First-principles data

LDA+SOC run on ordered Al0.5In0.5N (P4/mmm, no. 123) finished: computed band gap = 1.13 eV [experiment: Al0.5In0.5N (alloy, wurtzite, P63mc): optical gap 2.56 eV (film, sputtered on sapphire, degenerate n-type 10^20-10^21 cm-3, Burstein-Moss shifted)]
PBE+D3 run on ordered In0.25Ga0.75Te (P3m1, no. 156) finished: computed band gap = 0.19 eV
r²SCAN run on LaBiAl2O6 (R32, no. 155), (0001) plane strained biaxially by +2% finished: computed band gap = 3.08 eV
HSE06@PBE run on lithium strontium orthosilicate (P3121, no. 152) finished: computed band gap = 6.48 eV
HSE06@PBE run on ordered In0.75Ga0.25Se (P3m1, no. 156), under uniaxial strain of +1% in the [11-20] direction finished: computed band gap = 0.91 eV
GGA-PBEsol run on Pb2STe (P4/nmm), at 4.5 GPa finished: computed band gap = 0.00 eV
GGA-PBE run on TiWO5 (I4mm, no. 107) finished: computed band gap = 0.76 eV
HSE06@PBE run on As2Se3 (C2/m), +2% biaxial strain in the (100) plane, other dimensions held finished: computed band gap = 0.93 eV [experiment: unstrained As2Se3 (amorphous): optical gap 1.8 eV (approximate)]
WC run on SnSi5 (P21/m, no. 11), (001) biaxial strain, ε∥ = +2%, ε⊥ = 0 finished: computed band gap = 0.28 eV
GLLB-SC run on tetragonal CsPb2Cl5 (I4/mcm), at 1 GPa finished: computed band gap = 6.07 eV [experiment: CsPb2Cl5 (I4/mcm) at ambient pressure: optical gap 4.46 eV (powder, diffuse reflectance onset)]
LDA run on Ni4SiGe3 (Pm), -2.4% biaxial strain in the (100) plane finished: computed band gap = 0.00 eV
GGA-PBEsol run on Al3P2As (Imm2, no. 44) finished: computed band gap = 1.34 eV
PBE+SOC run on NbW2CN2 (P-6m2, no. 187), (0001) plane strained biaxially by -2.4% finished: computed band gap = 0.00 eV
LAK run on Mo2TiNbN4 (Pmmm, no. 47) finished: computed band gap = 0.00 eV
LDA run on trigonal Se (P3221) finished: computed band gap = 0.35 eV [experiment: band gap 1.74 eV (hexagonal, 300 K)]
GGA-PBEsol run on Cs4PtNiH4 (P4/mmm, no. 123) finished: computed band gap = 0.35 eV